Computed values

[HSE] Mg4Mo2O9 (P-3c1, trigonal): theoretical direct band gap = 1.52 eV, theoretical fundamental gap including spin–orbit effects = 1.46 eV, density = 4.61 g/cc
[HSE] baddeleyite-type NbON (P2_1/c, monoclinic): theoretical direct band gap = 2.86 eV; vs measured: NbON (P21/c): band gap 2.1 eV (film)
[HSE] GdAgTe2 (P-42_1m, tetragonal): theoretical direct band gap = 1.55 eV
[HSE] K2TlGdI6 (P21/c): theoretical direct band gap = 3.54 eV, theoretical fundamental gap including spin–orbit effects = 3.16 eV
[HSE] TlBS2 (R-3m): theoretical direct band gap = 2.61 eV, theoretical fundamental gap including spin–orbit effects = 2.34 eV
[HSE] NaCuTiS3 (Pnma, orthorhombic): theoretical direct band gap = 0.93 eV
[HSE] Ba3Sc4O9 (R-3m, rhombohedral): theoretical direct band gap = 5.27 eV
[HSE] Na2Sb4O11 (R-3c): theoretical direct band gap = 2.94 eV, theoretical fundamental gap including spin–orbit effects = 2.95 eV, density = 5.91 g/cc, energy relative to competing phases = 27 meV/atom
[HSE] Sr3Lu4O9 (R32, rhombohedral): theoretical direct band gap = 4.71 eV
[r2SCANh] Ba2Sn3O8 (C2/m, monoclinic): theoretical direct band gap = 4.27 eV, theoretical fundamental gap including spin–orbit effects = 3.73 eV, density = 6.03 g/cc, energy relative to competing phases = 52 meV/atom
[r2SCAN+rVV10] CsSb5S8 (Cm, monoclinic): theoretical direct band gap = 1.06 eV
[HSE] Ga3SiCN3 (P3m1, trigonal): theoretical direct band gap = 3.52 eV
[r2SCANh] Nd3GaO6 (Cmc2_1, orthorhombic) (remark: 4f levels left out): theoretical direct band gap = 5.31 eV, theoretical fundamental gap including spin–orbit effects = 5.14 eV
[HSE] LaPN2 (C2/c, monoclinic): theoretical direct band gap = 2.58 eV
[HSE] CuHg2GaSe4 (I-42m, tetragonal): theoretical direct band gap = 0.48 eV
[HSE] Rb2MgTe2 (Ibam, orthorhombic): theoretical direct band gap = 3.23 eV, theoretical fundamental gap including spin–orbit effects = 2.97 eV